Calculations on Au2AlBO4 (I-4, no. 82) with PBEsol yield a V/N of 11.1 Å^3/atom.

Calculations on SnS (Imm2, no. 44) (uniaxial strain ε = -2% along [001]) with BLYP yield a calculated band gap Eg of 0.00 eV. As measured, unstrained SnS (orthorhombic, Pnma) has a band gap of 1.08 eV (single crystal, 300 K, indirect, optical absorption).

Calculations on Au4B4TeSSe6 (P1) with r2SCAN yield an electron effective mass of 0.31 m_0.

Calculations on zincblende MnTe ((111) biaxial strain, ε = +0.75%) with r2SCAN yield a V/N of 32.7 Å^3/atom. Experimentally, unstrained MnTe (P63/mmc) has a volume of 24.89 Å³/atom (diffraction).

With SOGGA, we obtain for Ca3Zn2As4 (C2/m, no. 12) a D(E) averaged from about 0.2 eV below to about 0.2 eV above EF of 0.147 states/eV per atom.

With WC, we obtain for Hg4Te2SSe (Cm, no. 8) (fixed Cd4Te2SSe cell) a calculated band gap Eg of 0.00 eV.

Calculations on SC16 GaAs with rMS-RPBEl (remark: doubtful: it includes the strain energy of another functional's geometry) yield an E_f of -0.20 eV per atom. Measurements on GaAs (F-43m) find a formation enthalpy of -17 kcal/mol (298 K).

Calculations on In3GaP4O16 (C2) with PET-OMat-S (machine-learned potential) yield a lowest optical phonon frequency at Γ (imaginary shown as negative) of 98.77 1/cm.

Calculations on PdCo3Au3In5 (P3m1, no. 156) with r2SCAN yield a net magnetization of 0.40 μ_B/atom.

With r2SCAN, we obtain for HfVRuNi (P4mm, no. 99) (fixed HfTiRuNi cell) a D(E) averaged from about 0.2 eV below to about 0.2 eV above EF of 0.787 states/eV per atom, an average vF of 2.674 10⁵ m/s, a spin polarization P close to the Fermi level of 9.51 % and a largest on-site spin moment of 1.544 Bohr magnetons.

Calculations on Mg2Ge2Se3Te3 (Cm, no. 8) with LDA (remark: doubtful: it includes the strain energy of another functional's geometry) yield an E_f of -0.33 eV per atom.

Calculations on Pb2RuTaO6 (P4/mmm, no. 123) ((110) biaxial strain, ε = +2%) with AM05 yield a net magnetization of 0.08 μ_B/atom.